{"compound": "Heusler Co₂TiSi", "method": "RPBE", "atomic volume [Å^3/atom]": 12.2}
{"compound": "Pb₂VO₂(SeO₃)₂Cl", "space_group": "No. 4", "method": "HSEsol", "atomic volume [Å^3/atom]": 15.4, "experiment": "volume 15.75 Å³/atom (293 K, diffraction)"}
{"compound": "scheelite-type CaWO₄", "method": "r2SCANh", "atomic volume [Å^3/atom]": 12.9, "experiment": "volume 13.02 Å³/atom (298 K, diffraction)"}
{"compound": "stannite Cu₂ZnSnSe₄", "method": "optB88-vdW", "atomic volume [Å^3/atom]": 23.9, "experiment": "volume 22.93 Å³/atom (diffraction)"}
{"compound": "Li₂MoO₄", "space_group": "No. 148", "method": "PBEsol", "atomic volume [Å^3/atom]": 13.5, "experiment": "volume 13.49 Å³/atom (150 K, diffraction)"}
{"compound": "argyrodite (Ag₈GeS₆)", "method": "HSEsol", "atomic volume [Å^3/atom]": 19.5, "experiment": "volume 19.99 Å³/atom (diffraction)"}
{"compound": "gamma-TiAl", "space_group": "No. 123", "method": "OFR2", "atomic volume [Å^3/atom]": 15.9}
{"compound": "K₂WO₄", "space_group": "No. 12", "method": "LDA", "atomic volume [Å^3/atom]": 16.8, "experiment": "volume 18.36 Å³/atom (diffraction)"}
{"compound": "Pd₂Si", "space_group": "No. 189", "method": "PBE+D3", "atomic volume [Å^3/atom]": 13.9, "experiment": "volume 13.94 Å³/atom (diffraction)"}
{"compound": "Cu2MnAl Heusler alloy", "space_group": "Fm-3m", "method": "LDA", "atomic volume [Å^3/atom]": 12.0, "experiment": "volume 13.17 Å³/atom (diffraction)"}
{"compound": "Heusler Pd₂TiIn", "method": "MACE-MPA-0 (a learned potential that was trained on PBE), at its own relaxed structure and not DFT's", "atomic volume [Å^3/atom]": 16.9}
{"compound": "AgI", "space_group": "F-43m", "method": "B3LYP", "atomic volume [Å^3/atom]": 38.8, "experiment": "volume 34.31 Å³/atom (diffraction)"}
{"compound": "TlTiO(PO4)", "space_group": "Pna21", "method": "BLYP", "atomic volume [Å^3/atom]": 14.8, "experiment": "volume 13.72 Å³/atom (293 K, diffraction)"}
{"compound": "chalcopyrite CdSnAs₂", "method": "revPBE", "atomic volume [Å^3/atom]": 30.2}
{"compound": "rock-salt NaCl", "space_group": "Fm-3m", "method": "PBE", "atomic volume [Å^3/atom]": 23.1, "experiment": "volume 22.43 Å³/atom (diffraction)"}
{"compound": "Ti₃GeC₂ MAX phase", "method": "HSE06", "atomic volume [Å^3/atom]": 12.1}
{"compound": "SbTeI", "space_group": "C2/m", "method": "r2SCAN", "atomic volume [Å^3/atom]": 37.8, "experiment": "volume 34.63 Å³/atom (diffraction)"}
{"compound": "chalcopyrite LiGaTe₂", "method": "PBEsol", "atomic volume [Å^3/atom]": 29.4}
{"compound": "BGO (Bi₄Ge₃O₁₂)", "method": "r2SCANh", "atomic volume [Å^3/atom]": 15.3, "experiment": "volume 15.34 Å³/atom (diffraction)"}
{"compound": "AuSe", "space_group": "No. 12", "method": "HSE06+D3", "atomic volume [Å^3/atom]": 22.2, "experiment": "volume 23.02 Å³/atom (diffraction)"}
{"compound": "BiSeI", "space_group": "No. 62", "method": "AM05", "remark": "it relaxed far from the starting structure", "atomic volume [Å^3/atom]": 36.3, "experiment": "volume 32.34 Å³/atom (293 K, diffraction)"}
{"compound": "NaSmP2S6", "space_group": "P21/c", "method": "r2SCAN+D4", "atomic volume [Å^3/atom]": 21.8, "experiment": "volume 21.80 Å³/atom (diffraction)"}
{"compound": "Ir2S3", "space_group": "Pbcn", "method": "PBE0", "atomic volume [Å^3/atom]": 15.6}
{"compound": "Sr2CaWO6", "space_group": "P21/c", "method": "PBEsol", "atomic volume [Å^3/atom]": 13.7, "experiment": "volume 13.84 Å³/atom (293 K, diffraction)"}
{"compound": "Ta₄AlC₃ MAX phase", "method": "LDA", "atomic volume [Å^3/atom]": 12.3, "experiment": "volume 12.64 Å³/atom (293 K, diffraction)"}
{"compound": "jamesonite (Pb₄FeSb₆S₁₄)", "method": "PBE+D3", "remark": "D3 may have made this false", "atomic volume [Å^3/atom]": 23.4, "experiment": "volume 24.27 Å³/atom (296 K, diffraction)"}
{"compound": "Ni₂VGa", "space_group": "No. 225", "method": "PBE+D3", "atomic volume [Å^3/atom]": 11.8, "experiment": "volume 12.23 Å³/atom (diffraction)"}
{"compound": "RbBiGeS₄", "space_group": "No. 14", "method": "r2SCAN0", "atomic volume [Å^3/atom]": 28.4, "experiment": "volume 27.41 Å³/atom (153 K, diffraction)"}
{"compound": "α-SbO₂", "method": "r2SCAN+D4", "atomic volume [Å^3/atom]": 12.9, "experiment": "volume 12.81 Å³/atom (diffraction)"}
{"compound": "β-PbF₂", "method": "optB86b-vdW", "atomic volume [Å^3/atom]": 17.5, "experiment": "volume 17.38 Å³/atom (diffraction)"}
{"compound": "Lu₅Ge₃", "space_group": "No. 193", "method": "optB86b-vdW", "atomic volume [Å^3/atom]": 22.5}
{"compound": "spinel ZnCr2S4", "space_group": "Fd-3m", "method": "r2SCAN", "atomic volume [Å^3/atom]": 17.9, "experiment": "volume 17.78 Å³/atom (diffraction)"}